CdGeSe₂ in P4/mmm, #123 was studied in PBEsol, where its volume equals 21.9 Å³/atom. cubic MgTi₂O₄ (+1% uniaxial strain along [001]) was studied in PET-MAD-S 1.6 (machine-learned potential), where its volume equals 10.8 Å³/atom. Hf₂ZrGa₃ in Cmmm, #65 (+1.5% biaxial strain in the (001) plane) was studied in PBEsol, where its volume equals 18.1 Å³/atom. In4N3As in Pmm2 was studied in HSEsol, where its volume equals 17.6 Å³/atom. In the lab, TeO3 (R-3c) shows a volume of 11.35 Å³/atom (diffraction). β-TeO₃ was studied in LAK, where its volume equals 11.6 Å³/atom. Within r2SCAN, In₂Ga₂AlP₅ in Imm2, #44 is found to have a volume of 22.4 Å³/atom. When Y2AlSi2 (Immm) is measured, the volume is 20.17 Å³/atom (diffraction). Within HSE06, Y2AlSi2 in Immm is found to have a volume of 20.2 Å³/atom. Ca₂MgSbAs in Cmc2₁, #36 was studied in r2SCAN, where its volume equals 27.2 Å³/atom. AgYTe₂ in R3m, #160 was studied in HSE06+D3(BJ), where its volume equals 33.4 Å³/atom. V₄Ni in C2/m, #12 (+3% biaxial strain in the (001) plane) was studied in r2SCAN, where its volume equals 13.0 Å³/atom. Within PBEsol, Pd₃PtAg₂S₆ in P3̄m1, #164 (at 4 GPa) is found to have a volume of 16.9 Å³/atom. Within HISS, Ag₃Si in Pmm2, #25 is found to have a volume of 16.9 Å³/atom. Within r2SCAN, Ag₂In₂SeTe₃ in C2, #5 is found to have a volume of 32.5 Å³/atom. Experiment gives CdSe (P63mc) at ambient pressure a volume of 28.05 Å³/atom (diffraction). Within r2SCAN+D4, wurtzite CdSe in P63mc (at 8 GPa) is found to have a volume of 25.5 Å³/atom. Within PBEsol, CaAl in P6₃/mmc, #194 is found to have a volume of 29.9 Å³/atom. Within PET-OMAD-S (machine-learned potential), W₃Zn₂CdAl₆ in Fmmm, #69 is found to have a volume of 15.0 Å³/atom. Within BEEF-vdW, TaMoRuPt in Pmmm is found to have a volume of 15.7 Å³/atom. Au5InSb in P4/mmm was studied in r2SCAN, where its volume equals 20.3 Å³/atom. Within HSE06, CaBiS₂Cl in C2/m, #12 is found to have a volume of 27.1 Å³/atom. Sr₂MgS₃ in P3̄m1, #164 was studied in rev-vdW-DF2, where its volume equals 23.7 Å³/atom. Within LDA+U, MgNbVO₂F₈ in Cm, #8 (+1.2% uniaxial strain along [100]) is found to have a volume of 13.4 Å³/atom. Zn₂C in P6₃/mmc, #194 was studied in TM, where its volume equals 13.7 Å³/atom. Se5S3 in P1 (at 2 GPa) was studied in PET-OMAD-S+D3(BJ) (machine-learned potential), where its volume equals 21.4 Å³/atom. YTaAl in P4/nmm, #129 was studied in PBEsol, where its volume equals 21.9 Å³/atom. Within PBEsol, Nb3MoRu2 in Cmmm is found to have a volume of 15.7 Å³/atom. Within rev-vdW-DF2, GaAl₂Ge in R3m, #160 is found to have a volume of 19.3 Å³/atom. Within r2SCAN, MgO₂ in Pa3̄, #205 is found to have a volume of 9.4 Å³/atom. CsAuZnTeSe in C2/m, #12 was studied in rev-vdW-DF2, where its volume equals 32.1 Å³/atom. Ba₄Cd₄SiGe₃ in I4mm, #107 was studied in HSE06, where its volume equals 29.1 Å³/atom. Within r2SCAN+D3(BJ), Ba₅Sb₄O₁₅ in P3̄m1, #164 is found to have a volume of 14.2 Å³/atom. Measurements on CsNbO3 (P21/c) find a volume of 18.67 Å³/atom (diffraction). Within r2SCAN0, CsNbO₃ in R3m, #160 is found to have a volume of 15.0 Å³/atom. Measurements on unstrained LaCuO2 (R-3m) find a volume of 18.10 Å³/atom (diffraction). delafossite LaCuO2 in R-3m (+2% uniaxial strain along [11-20]) was studied in MS1, where its volume equals 18.3 Å³/atom.